Simulation summary

Crystal	Symmetry	System	experimental value	Method	Remark	Result
Co₅Al₄Ge	P4/mmm, tetragonal	-	-	r2SCAN meta-GGA	-	V/N 11.5 Å³ per atom
ordered Cd₀.₂₅Zn₀.₇₅Se	Pmn2₁, orthorhombic	temperature: 600, bands: hse06, carriers: holes, doping: 19	-	AMSET without the carriers' screening of phonons (r2SCAN's bands fitted to HSE06's, without spin-orbit coupling)	-	thermoelectric power from AMSET for 10¹⁹ holes/cm³ at 600 K 469 μV K⁻¹; AMSET power factor S²σ at optimal hole doping at 600 K 13.0 μW/(cm K²); doping-optimised p-type AMSET power factor along the most favourable axis at 600 K 14.2 μW/(cm K²); thermoelectric power factor (PF) anisotropy ratio, best/worst axis, with hole doping optimized for the best axis (AMSET, T = 600 K) 1.2; p-type zT_max at 600 K for an assumed κ_lat 0.51
SnSb4O12	Pbcn	(101) surface	-	r2SCAN meta-GGA	may be polar	surface energy γ 1.04 J m⁻²
PbSb2O6-type SrSb2O6	P-31m	-	band gap 5.0 eV (powder, optical)	an optimally tuned hybrid with spin-orbit coupling	-	theoretical electronic band gap 5.93 eV
K3OI	Pm-3m	-	volume 29.49 Å³/atom (diffraction)	r2SCAN, at 300 K with vibrations	-	phonon-corrected volume V at 300 K from the r2SCAN meta-GGA 30.58 Å³ per atom
Ra₂Y₂O₅	Pbam, orthorhombic	-	-	r2SCAN meta-GGA	-	magnetic moment per atom 0.00 μB/atom
DyInO₃ (dysprosium indate)	Pnma, orthorhombic	-	-	r2SCAN+rVV10	-	ρ 8.45 g/cm³; E_compound − E_competing phases 27 meV/atom
AgPtO₂	P2/m, monoclinic	-	-	HSE06 hybrid DFT	-	V/N 13.6 Å³ per atom